Simulation summary

At the EAM (force field) level, AgAl<sub>3</sub> (space group Cmcm, #63) shows an average volume per atom of 16.7 A^3/atom.
At the rSCAN level, tetragonal YC2 (space group I4/mmm) (-2% biaxial strain in the (001) plane) shows an average volume per atom of 13.3 A^3/atom. Experimentally, unstrained YC2 (I4/mmm) has a volume of 13.95 Å³/atom (diffraction).
According to DFT (PBEsol), Cd<sub>5</sub>S<sub>2</sub>SeTe<sub>2</sub> (space group R3m, #160) has an average volume per atom of 29.0 A^3/atom.
According to MACE-MPA-0 (machine-learned potential), Na<sub>2</sub>CdSiSe<sub>4</sub> (space group I-42m, #121) has an average volume per atom of 25.0 A^3/atom.
At the HSE06 hybrid DFT level, hexagonal Na<sub>3</sub>Sb (space group P6<sub>3</sub>/mmc, #194) (P = 8 GPa) shows an average volume per atom of 23.0 A^3/atom. In the lab, Na3Sb (P63/mmc) at ambient pressure shows a volume of 29.48 Å³/atom (diffraction).
At the r2SCAN+D4 level, CsLiTeO<sub>4</sub> (space group F-43m, #216) shows an average volume per atom of 21.8 A^3/atom.
According to HSE06 hybrid DFT, Hf<sub>2</sub>MnRh (space group P4/mmm, #123) has an average volume per atom of 16.4 A^3/atom.
At the r2SCAN meta-GGA level, Sr<sub>3</sub>CaAu<sub>4</sub>As<sub>4</sub> (space group C2/m, #12) shows an average volume per atom of 24.2 A^3/atom.